Simulation summary

compound & symmetry & system & measured & functional & result \\
\hline
Cs6OPo2 & P-3m1 & - & - & r²SCAN & low-frequency dielectric constant 10.3 \\
Ru3Ga & Fm-3m & - & - & HSE12s & V/N 13.8 Å3/atom \\
Al$_4$CO$_4$ & Cmc2$_1$, no. 36 & uniaxial strain ∥ [001]: +1.5% & - & r²SCAN & lowest optical phonon frequency at Γ (imaginary shown as negative) 159.1 cm^-1 \\
BaAu3Ga2 & P6/mmm & - & - & BEEF-vdW & formation energy per atom -0.46 eV per atom \\
AuCsTe$_2$Zn & Cmme, no. 67 & - & - & r²SCAN & low-frequency dielectric constant 10.8 \\
AlInN$_3$Sc & P3m1, no. 156 & (0001) biaxial strain, ε$_∥$ = +2%, ε$_⊥$ = 0 & - & HSE & calculated direct band gap 3.415 eV; E(ε) − E(0) 14.00 meV per atom; mean in-plane normal stress in the tension-positive convention 10.44 GPa \\
AgAsPd$_2$ & Fm$\bar{3}$m, no. 225 & - & - & GAM & formation energy per atom -0.17 eV per atom \\
In4Se5S & Pm & - & - & PET-MAD-S 1.6 (machine-learned potential) & modulus of rigidity (Hill average) 12.65 GPa; Hill Young's modulus E$_H$ 33.40 GPa; Poisson's ratio (Hill) 0.320; longitudinal wave speed c$_L$ in a polycrystal 2.959 km/s; polycrystalline shear wave velocity 1.524 km/s; Debye characteristic temperature from elastic data 169.3 K \\
HNZr & F$\bar{4}$3m, no. 216 & - & - & HSE & calculated direct band gap 2.922 eV \\
PdNi2Tl & P4/mmm & - & - & r²SCAN & net spin moment 0.23 μ_B/atom \\
half-Heusler HfPdSn & F-43m & - & volume = 20.83 Å³/atom (diffraction) & GGA-PBEsol & V/N 20.8 Å3/atom \\
CoNi$_5$ & P4/mmm, no. 123 & uniaxial strain ∥ [110]: -1.6% & - & r2SCAN+rVV10 & net spin moment 0.93 μ_B/atom \\
SSe$_2$TeZn$_4$ & I$\bar{4}$2m, no. 121 & uniaxial [001] strain of -3%, laterally clamped & - & BEEF-vdW & E(ε) − E(0) 5.877 meV per atom; σ (uniaxial, tension positive) -2.300 GPa \\
Ba2SeS2 & Cmc21 & - & - & SevenNet-l3i5 (machine-learned potential) & polycrystalline shear wave velocity 1.621 km/s; Debye characteristic temperature from elastic data 172.2 K \\
Ag2MgSnS3Se & Cm & - & - & GGA-PBEsol & formation energy per atom -0.52 eV per atom \\
CsF$_6$RbTe & P3, no. 143 & - & - & r²SCAN & formation energy per atom -2.65 eV per atom \\